Benchmark for B2 RbI

Bulk modulus: lab: 13.7 GPa (extrapolated to zero pressure, where this structure is unstable, at 300 K, by x-ray diffraction under compression, on a polycrystal); 10.1 GPa (CsCl structure, high-pressure phase, equation-of-state fit extrapolated to zero pressure, high-pressure X-ray diffraction) | calculated: GGA-PBE 11.18 GPa; r²SCAN+rVV10 15.6 GPa; PET-OMAD-S (machine-learned potential) 13.04 GPa; MS2 13.07 GPa; GGA-PBEsol 13.73 GPa